{"compound": "Ac3ZrAs5", "space_group": "#176", "method": "DFT (r2SCAN)", "atomic volume [Å^3/atom]": 26.6}
{"compound": "WMoO4", "space_group": "P-1", "method": "DFT (r2SCAN)", "atomic volume [Å^3/atom]": 11.1}
{"compound": "La2MnFe3Si4", "space_group": "#21", "method": "DFT (r2SCAN)", "atomic volume [Å^3/atom]": 17.5}
{"compound": "UPS", "space_group": "P4/nmm", "method": "DFT (r2SCAN)", "atomic volume [Å^3/atom]": 20.0, "lab value": "volume = 19.34 Å³/atom (diffraction)"}
{"compound": "La2Fe3O6(BO3)2", "space_group": "#148", "method": "DFT (r2SCAN)", "atomic volume [Å^3/atom]": 11.6}
{"compound": "BaHg2In2", "space_group": "#139", "method": "DFT (r2SCAN)", "atomic volume [Å^3/atom]": 28.9}
{"compound": "Tl4V2O7 (thallium pyrovanadate)", "space_group": "#164", "method": "DFT (r2SCAN)", "atomic volume [Å^3/atom]": 18.3, "lab value": "volume = 18.17 Å³/atom (293 K, diffraction)"}
{"compound": "K2CuTaS4", "space_group": "Fddd", "method": "hybrid DFT (HSE06)", "atomic volume [Å^3/atom]": 27.3}
{"compound": "NaO2", "space_group": "Pnnm", "method": "DFT (r2SCAN)", "atomic volume [Å^3/atom]": 13.2, "lab value": "volume = 13.53 Å³/atom (diffraction)"}
{"compound": "Li2MnSb", "space_group": "#225", "method": "DFT (PBE)", "atomic volume [Å^3/atom]": 17.0}
{"compound": "CdI2-type manganese(II) iodide", "method": "r2SCAN+U", "atomic volume [Å^3/atom]": 36.1}
{"compound": "Ag2HgS2", "space_group": "#12", "method": "r2SCAN+D4", "atomic volume [Å^3/atom]": 23.1, "lab value": "Ag2HgS2 (P21/c): volume = 20.34 Å³/atom (diffraction)"}